Simulation summary

crystal	space group	system	functional	remark	result	measured
CuSiO<sub>3</sub>·H<sub>2</sub>O dioptase	-	-	revTPSS	-	ΔE<sub>f</sub> -1.47 eV per atom	formation enthalpy -324.8 kcal/mol for CuSiO3(H2O) (dioptase)
tetragonal ADA (ammonium dihydrogen arsenate)	-	-	r²SCAN	-	cell volume per atom 9.3 A^3/atom	volume 9.53 Å³/atom (diffraction)
inverse spinel copper ferrite	Imma, orthorhombic	-	HSE06+D3	D3 may have made this false; of the electrons alone, at long wavelengths	RI 2.34; Δn 0.157	-
dicalcium magnesium disilicate	P-42<sub>1</sub>m, tetragonal	-	AM05	-	cell volume per atom 12.8 A^3/atom	volume 12.82 Å³/atom (348 K, diffraction)
dicalcium cuprate	Immm, orthorhombic	-	r2SCANh	-	ΔE<sub>f</sub> -2.43 eV per atom	-
PbFeO(BO3)	Pnma	-	HSEsol	-	m<sub>spin</sub>(Fe) 3.96 μ_B	-
GdIn3	Pm-3m	-	r2SCAN0	-	m<sub>spin</sub>(Gd) 7.23 μ_B	-
layered lithium cobalt oxide	-	-	optB88-vdW	-	cell volume per atom 8.1 A^3/atom	volume 8.04 Å³/atom (298 K, diffraction)
rock-salt KCl	Fm-3m	-	LAK	-	orientation-averaged shear modulus G 12.0 GPa; aggregate Young's modulus 30.9 GPa; Poisson's ratio (polycrystalline average) 0.284; C11 58.2 GPa; C12 6.7 GPa; C13 6.7 GPa	shear modulus 9.51 GPa (NaCl structure, polycrystal, 298 K, Voigt-Reuss-Hill average of single-crystal constants, from single-crystal elastic constants), Young's modulus 25 GPa (cubic, 293 K, polycrystalline average calculated from single-crystal elastic data), Poisson's ratio 0.29 (rocksalt), C11 40.5 GPa (298 K, isothermal), C12 6.6 GPa (single crystal, 300 K, adiabatic)
PbVO<sub>3</sub>Cl	Pnma, orthorhombic	-	HSE	-	computed minimum direct band gap 3.55 eV	band gap 2.25 eV (powder, diffuse reflectance)
α-strontium phosphate	R-3m, rhombohedral	-	r2SCAN+D4	-	a 5.373 angstrom; cell length c 19.761 angstrom	a = 5.378, c = 19.754 Å (diffraction)
GdN	Fm-3m	-	GGA-PBE	-	ΔE<sub>f</sub> -1.56 eV per atom	formation enthalpy -331 kJ/mol, or -1.72 eV/atom (rock salt)
α-Mg3Bi2	P-3m1	-	optB86b-vdW	-	bulk modulus 38 GPa	bulk modulus 37 GPa (trigonal CaAl2Si2-type, 300 K, equation of state fit to powder XRD)
TeI4	I41/amd	-	OFR2	-	cell volume per atom 42.1 A^3/atom	-
half-Heusler zirconium nickel tin	-	-	r2SCANh	-	bulk modulus 136 GPa	-
copper niobium oxide (CuNb<sub>3</sub>O<sub>8</sub>)	P2<sub>1</sub>/c, monoclinic	at the r2SCAN geometry	DD-r2SCANH with spin-orbit coupling	-	computed band gap 1.57 eV	band gap 1.3 eV (300 K)
gadolinium hexaboride	Pm-3m, cubic	-	r²SCAN	-	ΔE<sub>f</sub> -0.49 eV per atom	-
SrHI<sub>3</sub>O<sub>9</sub>	P2<sub>1</sub>/c, monoclinic	-	revPBE	it relaxed far from the starting structure	a 7.453 angstrom; b lattice parameter 17.117 angstrom; cell length c 7.749 angstrom; interaxial angle β 91.82 °	-
defect chalcopyrite HgIn<sub>2</sub>Te<sub>4</sub>	I-4, tetragonal	-	vdW-DF2	-	ΔE<sub>f</sub> -0.25 eV per atom	-
TiBr2	P-3m1	-	r2SCAN0	in its own antiferromagnetic order	magnetization M 0.00 μB/atom	-
Heusler Ni2VSn	Fm-3m	-	GGA-PBE	-	ΔE<sub>f</sub> -0.11 eV per atom	-
1T-germanium diiodide	-	-	SCAN	-	cell volume per atom 37.0 A^3/atom	GeI2 (P-6m2): volume 32.94 Å³/atom (diffraction)
wurtzite GaN	P63mc	-	r2SCAN0	of the electrons alone, at long wavelengths	RI 2.21; Δn 0.0297	refractive index 2.33 (hexagonal, at 1240 nm, at 1 eV)
ferroelectric LiTaO3	R3c	-	r2SCAN+D4	-	sound velocity, longitudinal 5.91 km/s; v<sub>T</sub> 3.55 km/s; Debye characteristic temperature 534 K	longitudinal speed of sound 6.2 km/s (single crystal), transverse speed of sound 3.514 km/s (trigonal, 298 K, Hill average of measured adiabatic single-crystal elastic constants), Debye temperature 527.6 K (trigonal, 298 K, from elastic constants, Hill average of measured adiabatic single-crystal elastic constants)